With r2SCAN meta-GGA, we obtain for zinc-blende InP (space group #216) a bulk modulus of 69 GPa. In experiments on InP (F-43m), the bulk modulus is 71 GPa (cubic).
Calculations on orthorhombic Ta2MoAsP2 (space group #38) with optB88-vdW (remark: doubtful: it includes the strain energy of another functional's geometry) yield an energy of formation of -0.66 eV/atom.
With DFT-LDA, we obtain for trigonal BaYCu2Ge2 (space group #164) an energy of formation of -0.59 eV/atom.
Calculations on hexagonal BaPd2Cu3 (space group #191) (fixed BaNi2Cu3 cell) with HSE06 hybrid DFT yield a density of states within about 0.2 eV of the Fermi level of 0.236 states/eV per atom.
With HSE06 hybrid DFT, we obtain for high-temperature hexagonal BaAl2O4 a computed smallest direct gap of 5.776 eV. In experiments on BaAl2O4 (P63), the optical gap is 6.5 eV (roughly, at 10 K, by ultraviolet excitation spectroscopy, on a powder).
With AM05, we obtain for tetragonal CaNi3B (space group #99) a computed band gap of 0.00 eV.
With DFT (PBEsol), we obtain for Ti4B2PSe (space group P-6m2) a phonon-limited resistivity at 300 K of 31.9 μΩ cm.
Calculations on orthorhombic Ta7Mo (space group #65) with optPBE-vdW (remark: without LO-TO splitting) yield a top optical phonon of 190 cm-1.
With SOGGA, we obtain for chalcopyrite CdGeAs2 a computed band gap of 0.00 eV. In experiments on it, the band gap is 0.53 eV (chalcopyrite, 298 K).
Calculations on monoclinic In3GaN2SbP (space group #8) with DFT (PBEsol) yield an energy of formation of 0.08 eV/atom.
Calculations on γ-TiAl (space group #123) with DFT (PBEsol) yield an energy of formation of -0.41 eV/atom. Experimentally, it has a formation enthalpy of -72.7 kJ/mol.
Calculations on cubic Ta2NbIr (space group #225) with DFT-LDA yield an energy of formation of -0.39 eV/atom.
Calculations on La2PtO2 (space group I4/mmm) with DFT (PBEsol) yield an energy of formation of -2.57 eV/atom.
Calculations on monoclinic Fe5Ru (space group #12) with r2SCAN meta-GGA yield a net moment of 2.33 μB/atom.
With HSE06 hybrid DFT, we obtain for tetragonal La2AsO2 (space group #139) a bulk modulus of 68 GPa.
Calculations on vacancy-ordered double perovskite Cs2SnBr6 (space group #225) with optB88-vdW yield a volume of 35.9 Å³/atom.